Simulation summary

Q: What does PET-MAD-S 1.6 (machine-learned potential) give for La3Cu2Zn4 [C2/m]?
A: The volume is 21.9 Å³/atom.

Q: What does PET-MAD-S 1.6 (machine-learned potential) give for Mg2MoS5 [Cmcm] (at 15 GPa)?
A: The volume is 16.6 Å³/atom.

Task: estimate the DFT-r2SCAN result for MgHf2N [R3m].
Answer: volume 17.1 Å³/atom

Q: What does DFT-HSE06 give for CsBe4As3 [P4/mmm] (-3% uniaxial strain along [001])?
A: The volume is 18.3 Å³/atom.

Task: estimate the SevenNet-l3i5+D3(BJ) (machine-learned potential) result for Bi2TaNbO8 [P2/c].
Answer: volume 15.8 Å³/atom

Q: What does MACE-MPA-0 (machine-learned potential) give for Fe4CoGe2 [R-3m]?
A: The volume is 12.1 Å³/atom.

Task: estimate the DFT-PBEsol result for Pt7Cu [Fm-3m] (-1% uniaxial strain along [111]).
Answer: volume 14.6 Å³/atom
As measured, unstrained Pt7Cu (Fm-3m) has a volume of 14.77 Å³/atom (diffraction).

Task: estimate the DFT-HSE06 result for orthorhombic dichromium boride (+2.4% biaxial strain parallel to (001)).
Answer: volume 9.4 Å³/atom
Experimentally, unstrained Cr2B (I4/mcm) has a volume of 9.67 Å³/atom (diffraction).

Task: estimate the HISS+SOC result for LaPdSi2 [Cmcm] (+1.5% biaxial strain in the (001) plane).
Answer: volume 19.7 Å³/atom

Task: estimate the DFT-r2SCAN result for HfO2 (hafnium(IV) oxide) [P4_2/nmc] (-0.8% uniaxial strain parallel to [110]).
Answer: volume 10.9 Å³/atom
Experiment gives unstrained HfO2 (P21/c) a volume of 11.53 Å³/atom (diffraction).

Task: estimate the PET-OMat-S (machine-learned potential) result for In3Au2P5 [P4/mmm].
Answer: volume 21.7 Å³/atom

Q: What does DFT-r2SCAN give for La2AlSi [Amm2] (-4.5% biaxial strain parallel to (010))?
A: The volume is 26.0 Å³/atom.

Q: What does PET-MAD-S 1.6 (machine-learned potential) give for Al5N2Sb3 [Cm]?
A: The volume is 19.7 Å³/atom.

Q: What does DFT-PBEsol give for ordered Si0.5Ge0.5 [Pmma]?
A: The volume is 21.4 Å³/atom.

Task: estimate the DFT-r2SCAN result for Hg2ZnS3 [P-3m1].
Answer: volume 19.4 Å³/atom

Task: estimate the DFT-r2SCAN result for MnP-type molybdenum monoarsenide.
Answer: volume 16.3 Å³/atom

Task: estimate the DFT-r2SCAN result for Zr2Nb2Ge3 [C2/m].
Answer: volume 18.5 Å³/atom

Task: estimate the DFT-r2SCAN result for Cu4Cd2SiGeS8 [Amm2].
Answer: volume 19.4 Å³/atom

Q: What does r2SCAN+rVV10 give for Pd2NiSn4 [R-3m]?
A: The volume is 20.0 Å³/atom.

Q: What does rVV10 give for 1T-PtS2 [P-3m1] (+2% biaxial strain in the (10-10) plane)?
A: The volume is 19.5 Å³/atom.
When unstrained PtS2 (P-3m1) is measured, the volume is 18.26 Å³/atom (diffraction).

Q: What does DFT-PBEsol give for LuScCu2Si2 [P-6m2]?
A: The volume is 16.2 Å³/atom.

Task: estimate the rVV10 result for In3Te4 [R-3m] (+1.5% uniaxial strain parallel to [0001]).
Answer: volume 32.7 Å³/atom

Task: estimate the DFT-r2SCAN result for AgKIn2O2 [Cm].
Answer: volume 22.1 Å³/atom

Q: What does SevenNet-l3i5 (machine-learned potential) give for Hf4InC2Sb [P-6m2] (at 5 gigapascals)?
A: The volume is 17.1 Å³/atom.